Simulation summary

B5CN4 (I-4) / DFT (PBEsol) / volume 6.0 Å³/atom
Dy6ReO12 (P21/c) / r2SCAN meta-GGA / bulk modulus 152 GPa
CuLuPbSSe2 (Pnma, No. 62), temperature: 300 / Boltzmann equation in r2SCAN / mean lattice thermal conductivity in r2SCAN at 300 K 0.57 W/(m K) / mean width of the phonons, as a share of their frequency, at 300 K by the Boltzmann equation in r2SCAN 6.72 % / share of the lattice thermal conductivity that is tunnelling between modes at 300 K by the Boltzmann equation in r2SCAN 28.49 %
GaO7SbScY (Imma, No. 74) / r2SCAN meta-GGA / formation energy -2.75 eV/atom
As2Sb5Ta10Te (Pm, No. 6) / r2SCAN+rVV10 / shear modulus 69 GPa / Young's modulus 174 GPa
Ag3Cu3V2Te8 (R3m) / r2SCAN meta-GGA / net magnetic moment 0.00 μB/atom
NaH (sodium hydride) (P63/mmc, No. 194) / HSE06 hybrid DFT / highest vibration at Γ, without the longitudinal shift, in HSE06 919 cm⁻¹ / strength of the strongest infrared line in HSE06 1870 km/mol per formula unit / strength per volume of all the infrared lines in HSE06 101.24 km/mol per Å³ / share of the strongest infrared line in the strength of all, in HSE06 66 % / frequency of the strongest infrared line in HSE06 499 cm⁻¹; vs measured: NaH (Fm-3m): highest zone-centre phonon = 500.3 cm⁻¹ (powder, zone-centre TO phonon)
CrO2 (chromium(IV) oxide) (Pbcn, No. 60) / r2SCAN+U / bulk modulus 229 GPa; vs measured: CrO2 (P42/mnm): bulk modulus = 235 GPa (powder, high-pressure X-ray diffraction)
Li2ZnAl2(CN2)5 (C222) / B3LYP / electronic permittivity 2.85 / lowest optical vibration at Γ 29 cm⁻¹ / highest vibration at Γ, with the longitudinal shift 2312 cm⁻¹
In2Al3As5 (indium aluminum arsenide) (Imm2, No. 44), gap: own, wavelength: 1550, thickness: 500 / r2SCAN meta-GGA / calculated height of the onset of absorption above the band gap 0.14 eV / calculated Kane energy of the transition across the least direct gap 4.92 eV / refractive index at 1550 nm 3.01 / birefringence at 1550 nm 0.020
wurtzite zinc telluride (P63mc, No. 186) / HSEsol (remark: without LO-TO splitting) / highest zone-center phonon frequency 184 cm-1; vs measured: ZnTe (F-43m): highest zone-centre phonon = 176.8 cm⁻¹ (inelastic neutron scattering at room temperature)
AsCdCsTe3 (Pmn21, No. 31), temperature: 300 / Boltzmann equation in PET-MAD, on a structure that the potential relaxed and DFT didn't / mean lattice thermal conductivity at 300 K by the Boltzmann equation in a learned potential 0.37 W/(m K) / lattice thermal conductivity in its best direction at 300 K by the Boltzmann equation in a learned potential 0.39 W/(m K) / lattice thermal conductivity in its worst direction at 300 K by the Boltzmann equation in a learned potential 0.35 W/(m K) / ratio of the best direction's lattice thermal conductivity to the worst's at 300 K by the Boltzmann equation in a learned potential 1.11 / mean lattice thermal conductivity with one isotope of each element at 300 K by the Boltzmann equation in a learned potential 0.37 W/(m K) / mean width of the phonons, as a share of their frequency, at 300 K by the Boltzmann equation in a learned potential 3.50 %
Br2Cs2ITl (P-3m1, No. 164) / r2SCAN meta-GGA / calculated least direct gap 3.64 eV / calculated band gap with spin-orbit coupling 3.13 eV
Co12CuMnSn7Zr7 (F-43m, No. 216) / r2SCAN meta-GGA / formation energy -0.31 eV/atom
MnCrSe2 (manganese chromium selenide) (C2/m, No. 12) / r2SCAN, at 300 K with vibrations / volume at 300 K with vibrations by r2SCAN 20.13 Å³ per atom
ZnBe4Te5 (I-4m2) / HSE06 hybrid DFT / calculated band gap 2.63 eV
ErReO5 (erbium rhenium oxide) (C2221, No. 20) / PBE0 (remark: 4f levels left out) / calculated band gap 3.93 eV
NiAs-type magnesium monosulfide (P63/mmc, No. 194), temperature: 300, grain: 20 / r2SCAN+rVV10 / lattice thermal conductivity in its best direction at 300 K by the Boltzmann equation in r2SCAN 11.35 W/(m K) / mean lattice thermal conductivity with one isotope of each element at 300 K by the Boltzmann equation in r2SCAN 10.85 W/(m K) / share of the heat-carrying phonons' scattering that is by four-phonon collisions at 300 K by the Boltzmann equation in r2SCAN 14.4 % / free path beyond which half of the heat is carried at 300 K by the Boltzmann equation in r2SCAN 14.4 nm / lattice thermal conductivity along a at 300 K by the Boltzmann equation in r2SCAN 9.78 W/(m K) / lattice thermal conductivity along b at 300 K by the Boltzmann equation in r2SCAN 9.78 W/(m K)
SrO2 (I4/mmm), gap: G0W0 / the Bethe-Salpeter equation (on r2SCAN's bands) / binding energy of the lowest singlet exciton by the Bethe-Salpeter equation 1.812 eV / height of the first bright exciton above the lowest singlet 0.000 meV / separation of the lowest singlet from the first that isn't dark 0.000 meV / total oscillator strength of the first bright exciton 0.12 per nm³ / best-polarised oscillator strength of the first bright exciton 0.2 per nm³ / height of the lowest singlet exciton above the lowest triplet 1106.9 meV
CsSrLa3Te10 (cesium strontium lanthanum telluride) (I4mm, No. 107), treated as non-magnetic / rev-vdW-DF2 / density 6.21 g/cm³ / states at Fermi level 0.355 per eV per atom
Ag2BeO4Si (I-4, No. 82) / DFT (PBEsol) / net magnetic moment 0.00 μB/atom
AlAs2GaSi2 (P3m1, No. 156) / r2SCAN meta-GGA / bulk modulus 80 GPa
Zn3Al3N5 (zinc aluminum nitride) (R3m, No. 160) / the Wannier-Mott model (on r2SCAN's masses and permittivity) / binding energy of the exciton by the Wannier-Mott model 0.056 eV / radius of the exciton by the Wannier-Mott model 22.7 Å
famatinite As4Ga3In / r2SCAN meta-GGA / density 5.38 g/cm³ / energy above competing phases 12 meV/atom / cohesive energy 3.23 eV/atom